Computed values

When ZnHg7Se4Te4 (P3m1) is calculated with HSE06, the calculated energy band gap is 0.00 eV.
We ran HSEsol on WInO4 (0 1 0) (Cmmm) (10.5 Å film) and found that its calculated energy band gap is 0.00 eV.
We ran HISS on Lu2Au2Sn (1 0 1) (P4_2/mnm) (10.5 Å film) and found that its calculated energy band gap is 0.00 eV.
We ran rVV10 on BaSbO3 (C2/m) and found that its calculated energy band gap is 0.74 eV. In the lab, BaSbO3 (breathing-distorted cubic perovskite, Fm-3m) shows a smallest direct gap of 2.54 eV (powder, 300 K, diffuse reflectance spectroscopy).
We ran HSE06 on Ba4PBiO (1 0 0) (I4mm) (12.8 Å film) and found that its calculated energy band gap is 0.00 eV.
When the (010) surface of Ba2Pt2In (C2/c) (12.4 Å film) is calculated with r2SCAN+SOC, the calculated energy band gap is 0.00 eV.
When BaLaAl2Ge2 (11-20) (P-3m1) (4.3 Å film) is calculated with HSE06, the calculated energy band gap is 0.00 eV.
When TaW2B4 (Immm) is calculated with HSE06, the calculated energy band gap is 0.00 eV.
We ran r2SCAN on Ta2PtAl3 (P6_3/mmc) and found that its calculated energy band gap is 0.00 eV.
We ran r2SCAN on Co2Ni2InSb (11-20) (P-6m2) (8.5 Å film) (remark: not the ground state) and found that its calculated energy band gap is 0.00 eV.
We ran HSE06 on CrSeI (P21/m) and found that its calculated energy band gap is 1.40 eV.
When Sr4BiTe2Br (1 0 0) (I4/mmm) (9.9 Å film) is calculated with HSE06, the calculated energy band gap is 1.68 eV.